DFT results

formula  symmetry  case  expt.  method  remark  result
trigonal Mg6S4TeSe  P3, trigonal  Ag(Mg) (next to 4 S), 5.56% Ag  -  PBEsol  -  cell parameter a 7.207 Å; c 6.568 Å; mean distance between the dopant and its 4 nearest neighbours 2.518 Å; relative variation of the volume per atom -0.046 %
L12 Pd3Fe  Pm-3m  -  a = 3.849 Å  PBEsol  -  cell parameter a 3.826 Å
PbSnF4  C2221  Al substituting for Sn, 1 in 4  -  PBEsol  -  cell parameter a 7.227 Å; cell parameter along the b axis 7.298 Å; c 7.807 Å; mean distance between the dopant and its 4 nearest neighbours 1.706 Å; relative variation of the volume per atom -2.229 %
orthorhombic indium bromide InBr  Cmcm, orthorhombic  -  a = 4.46, b = 12.39, c = 4.73 Å (diffraction, on the paper's own axes)  rev-vdW-DF2  -  cell parameter a 4.508 Å; cell parameter along the b axis 12.34 Å; c 4.630 Å
trigonal Se  P3221  P substituting for Se, under +1.6% of biaxial strain in the (0001) plane, 1 in 27  -  PBEsol  -  cell parameter a 4.123 Å; c 5.022 Å; mean distance between the dopant and its 2 nearest neighbours 2.361 Å; relative variation of the volume per atom -0.964 %
trigonal intermetallic NbWMo  P3m1, trigonal  Ag(Mo), 16.7% Ag  -  r2SCAN  -  cell parameter a 4.535 Å; c 2.781 Å; mean distance between the dopant and its 8 nearest neighbours 2.825 Å; relative variation of the volume per atom 0.559 %
rhombohedral ordered SnS0.5Se0.5  R-3m, rhombohedral  -  -  PBEsol  -  cell parameter a 4.136 Å; c 20.24 Å
tetragonal TiPbO3  P4mm, tetragonal  Cl(O) (next to 1 Ti), 8.33% Cl  -  PBEsol  -  cell parameter a 3.891 Å; c 4.542 Å; d_avg (doped site to nearest atom) 2.376 Å; relative variation of the volume per atom 9.246 %
Ga4GeS8  C2/m  -  -  PBE  doubtful  cell parameter a 17.50 Å; c 12.61 Å; shortest interatomic contact 2.241 Å
Sb2Se3  -  As(Se) (site 2 of 3) in a sheet, 16.7% As  -  PBEsol  -  cell parameter a 3.888 Å; cell parameter along the b axis 10.10 Å; thickness between the outermost atoms 6.026 Å; mean distance between the dopant and its 3 nearest neighbours 2.689 Å; per-atom area change ΔA/A0 -0.788 %
trigonal NbTa3S7Se  P3m1, trigonal  -  -  PBE+D3(BJ)  -  cell parameter a 3.319 Å; c 23.54 Å
rhombohedral ordered Ga1.5Al0.5O3  R3, rhombohedral  Zn(Ga) (site 1 of 3), 1 in 12  -  r2SCAN  -  cell parameter a 4.935 Å; c 13.35 Å; mean distance between the dopant and its 6 nearest neighbours 2.063 Å; relative variation of the volume per atom 0.452 %